We ran r²SCANh on LiI [Fm-3m] and found that its elastic stiffness constant C33 is 35.2 GPa, its elastic stiffness constant C44 is 15.6 GPa and its elastic stiffness constant C66 is 15.6 GPa. Experiment gives it a C44 of 13.5 GPa (300 K).